Computed values

When $\mathrm{F_{O}}$ (2-fold site) in InVO$_{3}$ in R32, #155 (16.7% F doping) is calculated with DFT (r2SCAN), the N(E) within ~0.4 eV of E$_{F}$ is 0.178 states/eV per atom, the spin polarisation near the Fermi level is 89.42 %, the net μ$_{spin}$ per cell is 4.979 Bohr magnetons and the largest local spin magnetic moment μ$_{spin}$ is 1.832 Bohr magnetons. When CdMgSTe in P3m1, #156 is calculated with WC, the calculated electronic band gap is 0.5 eV. When a (110)-oriented TiMoFe$_{2}$ surface in P4/mmm, #123 (8.3 Å slab) is calculated with DFT-PBE, the work function Φ is 4.4 eV. We ran HSE06@PBE on a (100)-oriented Al$_{5}$PAs$_{4}$ surface in I$\bar{4}$, #82 (8.9 Å slab) and found that its calculated direct gap E$_{g}$,dir is 0.776 eV. We ran vdW-DF-C09 on a (110)-oriented RbAu surface in Pm$\bar{3}$m, #221 (17.8 Å slab) and found that its valence band maximum below the vacuum level is 2.2 eV. We ran HSE06@PBE on the (11-20) surface of 4H-ZnS in P63mc (9.6 Å film) and found that its calculated electronic band gap is 3.6 eV. As measured, bulk ZnS (4H, P63mc) has a band gap of 3.85 eV. When a (0001)-oriented beta-Si$_{3}$N$_{4}$ surface in P6$_{3}$/m, #176 (7.3 Å slab) is calculated with DFT-PBE, the valence band maximum below the vacuum level is 6.0 eV. When a (010)-oriented W$_{2}$GeSi$_{3}$ surface in Amm2, #38 (9.1 Å slab) is calculated with rev-vdW-DF2 (remark: doubtful: it includes the strain energy of another functional's geometry), the γ$_{surf}$ is 2.3 J/m². When a (110)-oriented CoCuAs$_{4}$ surface in P$\bar{1}$, #2 (11.6 Å slab) is calculated with PW91, the work function Φ is 4.8 eV. When a (11$\bar{2}$0)-oriented GaAlNP surface in P3m1, #156 (8.7 Å slab) is calculated with DFT (r2SCAN), the electron affinity χ is 4.1 eV. We ran DFT-PBE on $\mathrm{Pb_{In}}$ in InGaN$_{2}$ in R$\bar{3}$m, #166 (1-in-7 replacement) and found that its lattice parameter along the a axis is 3.201 angstrom, its unit-cell edge length c is 15.76 angstrom, its mean distance between the dopant and its 6 nearest neighbours is 2.406 angstrom and its ΔV$_{atom}$/V$_{atom}$ is 2.491 %. We ran DFT (r2SCAN) on Se substituting for S (next to 3 Cd and 1 Hg) in CdHgZnS3 in Cm (1 in 18) and found that its lattice parameter along the a axis is 13.39 angstrom, its cell parameter along the b axis is 4.032 angstrom, its unit-cell edge length c is 11.60 angstrom, its mean distance between the dopant and its 4 nearest neighbours is 2.624 angstrom and its ΔV$_{atom}$/V$_{atom}$ is 0.725 %. We ran DFT-PBEsol on a (10$\bar{1}$0)-oriented ScInN$_{2}$ surface in R$\bar{3}$m, #166 (3.8 Å slab) and found that its average nearest-neighbor distance ⟨d$_{NN}$⟩ is 2.122 angstrom, its film thickness (nucleus to nucleus) is 2.381 angstrom and its shortest interatomic distance is 2.052 angstrom. When a (11$\bar{2}$0)-oriented beta-NaS surface (11.3 Å slab) is calculated with HSE06@PBE, the valence band maximum below the vacuum level is 4.8 eV. When the (10-10) surface of wurtzite InAs in P63mc (3.8 Å film) is calculated with hybrid DFT (HSE06), the calculated electronic band gap is 2.0 eV. Experiment gives InAs (wurtzite, P63mc) a band gap of 0.44 eV (nanostructure, 300 K, polarized photocurrent spectroscopy). When a (110)-oriented FeCoPtNi surface in P4mm, #99 (5.5 Å slab) is calculated with EAM (force field), the γ$_{surf}$ is 2.3 J/m². We ran DFT-PBE on LiMg$_{2}$Pt in R$\bar{3}$m, #166 (ε$_{biaxial}$ = +2%, strain plane (111)) and found that its N(E) within ~0.4 eV of E$_{F}$ is 0.356 states/eV per atom. When a (111)-oriented Fe surface in Fm$\bar{3}$m, #225 (3.9 Å slab) is calculated with DFT (LDA) (remark: doubtful), the work function Φ is 5.1 eV. Experiment gives Fe (Im-3m) a work function of 4.81 eV ((111) face). We ran RPBE on a (11$\bar{2}$0)-oriented Si$_{2}$CGe surface in R3m, #160 (10.1 Å slab) (remark: doubtful: the cells may differ in a second way, such as a distortion that only some of them made, so their differences needn't come from the stated change) and found that its DOS at the Fermi level is 0.284 states/eV per atom. We ran DFT-PBE on Cu3Au-type HfRh$_{3}$ and found that its N(E) within ~0.4 eV of E$_{F}$ is 0.911 states/eV per atom. We ran MACE-MPA-0 (machine-learned potential) on $\mathrm{W_{Ta}}$ in VTaC$_{2}$ in R$\bar{3}$m, #166 (1-in-7 replacement) and found that its substitution energy E$_{sub}$ is 1.5 eV. We ran DFT (r2SCAN) on vanadium on the Ta site in TaP in I4$_{1}$md, #109 (1-in-18 replacement) and found that its calculated E$_{gap}$ (HOMO-LUMO) is 0.000 eV. When the (100) surface of PbSn in Pmma (11.9 Å film) is calculated with PET-OMat-S (machine-learned potential), the γ$_{surf}$ is 0.4 J/m². When $\mathrm{Ru_{Ta}}$ in orthorhombic LaTaO$_{4}$ (1-in-4 replacement) is calculated with HSE06@PBE, the calculated E$_{gap}$ (HOMO-LUMO) is 2.394 eV, the net μ$_{spin}$ per cell is 3 Bohr magnetons and the largest local spin magnetic moment μ$_{spin}$ is 1.887 Bohr magnetons.